Calculated properties

CdAt2 (R-3m), sheet, 4 layers by r2SCAN+D3(BJ) → directional harmonic mean hole mass ⟨1/mh*⟩⁻¹ 0.603 m_e
Mg3S2Se (Cm) by DFT (r2SCAN) → V/N 24 Å³ per atom
PtSnO4 (I41md), (110) slab, slab thickness = 6.9 Å by hybrid DFT (HSE06) → calculated smallest valence-to-conduction band gap at the same k-point 1.575 eV
Al2In3Ti3 (P-62m), (10-10) slab, slab thickness = 19.2 Å by DFT (r2SCAN) → DOS near EF (about ±0.2 eV) 0.632 states/eV per atom
Ru6TaTi5 (Immm), (001) slab, slab thickness = 19.5 Å by hybrid DFT (HSE06) → WF 4.5 eV
NiAu4Ag (P4/mmm), (101) surface, 11.1 Å film by MACE-MPA-0 (machine-learned potential) → surface energy 1.0 J/m^2
Ga4RhIr2 (I4/mmm), neutral antisite Ga on the Rh sublattice, 28 atoms per supercell, pure elements as reference by r2SCAN+SOC (remark: doubtful: it includes the strain energy of another functional's geometry) → E_f 2.6 eV
wolframite-type magnesium wolframate (P2/c), Sc-for-Mg substitution, site fraction 1/4 by PBE0 → calculated widest DOS gap near the Fermi level EF 3.942 eV, calculated occupied-unoccupied gap 1.380 eV, cell spin magnetic moment 1 μB, largest local spin magnetic moment μ_spin 0.583 μB; vs expt.: undoped MgWO4 (P2/c): band gap 4.95 eV (77 K, excitation threshold of thermally stimulated luminescence)
ZrHfCN (P3m1), neutral antisite Hf on the Zr sublattice (site 2 of 3), 36 atoms per supercell, pure elements as reference by hybrid DFT (HSE06) (remark: doubtful: it includes the strain energy of another functional's geometry) → E_f 0.0 eV
Cu3AuCa2Ge4 (P-4m2) by DFT (r2SCAN) → lattice constant a 4.159 Å, cell parameter along the c axis 10.39 Å
Ge5C3 (I-42m) by GFN1-xTB (tight binding) → B0 122 GPa
SnZnRhRu (F-43m), neutral antisite Sn on the Rh sublattice, 32 atoms per supercell, pure elements as reference by MACE-MPA-0 (machine-learned potential) → E_f 2.8 eV
In2PAs (P3m1), neutral P vacancy, 36-atom cell, from the pure elements by BLYP (remark: doubtful: it includes the strain energy of another functional's geometry) → E_f 1.7 eV
Li2CdSiSe3Te (Cm) by DFT (PBEsol) → V/N 25 Å³ per atom
In8RhCa2 (P4/mmm), neutral Ca vacancy defect, 33 atoms per supercell, pure elements as reference by DFT (PBEsol) → E_f 2.0 eV
Mo2Nb2S5Se3 (P1), Te-for-Se substitution (site 1 of 3), site fraction 1/6 by r2SCAN+D3(BJ) → lattice constant a 3.318 Å, lattice parameter b 5.744 Å, cell parameter along the c axis 13.03 Å, average distance from the dopant site to its 3 nearest neighbors 2.734 Å, per-atom volume change ΔV/V0 2.056 %